crystal	symmetry	system	theory	remark	result	observed
Nb2V3Mo2	R-3m	(10-11) surface, 7.5 Å film	PBEsol+DMFT	-	computed energy band gap 0.00 eV	-
RbH	Pm-3m	neutral H vacancy, 32-atom cell	HSE06	-	computed largest spacing between adjacent energy levels near the Fermi level 2.118 eV; computed electronic gap between occupied and empty levels 1.071 eV; net μ<sub>spin</sub> per cell 1 μB; largest local magnetic moment (spin contribution) 0.013 μB	undoped RbH (Fm-3m): band gap 4.91 eV (powder, optical transmission)
(0001) TiMo<sub>4</sub> surface	R-3m, rhombohedral	d<sub>slab</sub> = 13.6 Å	r²SCAN+rVV10	-	electronic density of states near the Fermi level (within about 0.2 eV) 0.620 states/eV per atom	-
(110) CaY<sub>2</sub>Se<sub>4</sub> surface	Imma, orthorhombic	d<sub>slab</sub> = 11.6 Å	MS1	-	EA 3.30 eV	-
CoSe	R-3m	sheet, 1 layer	rVV10	-	cleavage energy 0.44 J m⁻²	-
In<sub>6</sub>NPAs<sub>4</sub>	C2, monoclinic	Fe substituting for In (Fe<sub>In</sub>) (site 3 of 3), substituted fraction x = 1/24	PBEsol	doubtful: the moment doesn't fit the electron count, so bands are partly filled on this k-mesh	net μ<sub>spin</sub> per cell 4.493 μB; largest local magnetic moment (spin contribution) 2.995 μB	-
Hf<sub>3</sub>PTe<sub>3</sub>	P2<sub>1</sub>/m, monoclinic	neutral Te self-interstitial (Te<sub>i</sub>), 28-atom host supercell, chemical potentials taken from the elemental phases	PET-MAD-S 1.6 (machine-learned potential)	-	ΔE<sub>f</sub> 3.46 eV	-
Mg<sub>2</sub>ZnO<sub>3</sub>	Cmmm, orthorhombic	-	rigid-ion Morse (force field)	-	volume per atom 9.4 Å³/atom	-